Computed values

C4H8N2O6U [C2/c, no. 15] was studied in r2SCAN+rVV10, where its K/G equals 1.99, its longitudinal acoustic velocity equals 3.25 km/s, its shear wave velocity equals 1.78 km/s, its Debye-averaged speed of sound equals 1.99 km/s, its characteristic Debye temperature Θ equals 278 K and its theoretical minimum κ_L equals 0.83 W/(m·K).
Within r2SCAN+rVV10, NpSe2Cl2 [C2/m, no. 12] is found to have a K/G of 1.96, a longitudinal acoustic velocity of 2.46 km/s, a shear wave velocity of 1.36 km/s, a Debye-averaged speed of sound of 1.51 km/s, a characteristic Debye temperature Θ of 149 K and a theoretical minimum κ_L of 0.31 W/(m·K).
SmSF [P4/nmm] was studied in r2SCAN meta-GGA, where its K/G equals 1.92, its longitudinal acoustic velocity equals 5.41 km/s, its shear wave velocity equals 3.00 km/s, its Debye-averaged speed of sound equals 3.34 km/s, its characteristic Debye temperature Θ equals 386 K and its theoretical minimum κ_L equals 0.95 W/(m·K).
SrCdB2O5 [C2/c, no. 15] was studied in r2SCAN meta-GGA, where its K/G equals 2.53, its longitudinal acoustic velocity equals 5.52 km/s, its shear wave velocity equals 2.81 km/s, its Debye-averaged speed of sound equals 3.15 km/s, its characteristic Debye temperature Θ equals 411 K and its theoretical minimum κ_L equals 1.2 W/(m·K).
Within r2SCAN meta-GGA, palladium diphosphide [C2/c, no. 15] is found to have a K/G of 1.85, a longitudinal acoustic velocity of 6.15 km/s, a shear wave velocity of 3.45 km/s, a Debye-averaged speed of sound of 3.84 km/s, a characteristic Debye temperature Θ of 445 K and a theoretical minimum κ_L of 1.1 W/(m·K).
Within r2SCAN meta-GGA, La6Pd2C [P2_1/c, no. 14] (remark: metallic, and in good metals electrons carry most of the heat) is found to have a K/G of 3.96, a longitudinal acoustic velocity of 2.80 km/s, a shear wave velocity of 1.22 km/s, a Debye-averaged speed of sound of 1.37 km/s, a characteristic Debye temperature Θ of 133 K and a theoretical minimum κ_L of 0.31 W/(m·K).
9R-BaMnO3 [R-3m] was studied in r2SCAN+U, where its K/G equals 1.74, its longitudinal acoustic velocity equals 5.81 km/s, its shear wave velocity equals 3.32 km/s, its Debye-averaged speed of sound equals 3.69 km/s, its characteristic Debye temperature Θ equals 467 K and its theoretical minimum κ_L equals 1.3 W/(m·K). As measured, BaMnO3 (15R hexagonal perovskite, R-3m) has a Debye temperature of 358 K (ceramic, calorimetric, relaxation calorimetry).
Within r2SCAN meta-GGA, CaCu4Ge2 [R-3m, no. 166] (remark: metallic, and in good metals electrons carry most of the heat) is found to have a K/G of 2.31, a longitudinal acoustic velocity of 4.64 km/s, a shear wave velocity of 2.43 km/s, a Debye-averaged speed of sound of 2.72 km/s, a characteristic Debye temperature Θ of 321 K and a theoretical minimum κ_L of 0.83 W/(m·K).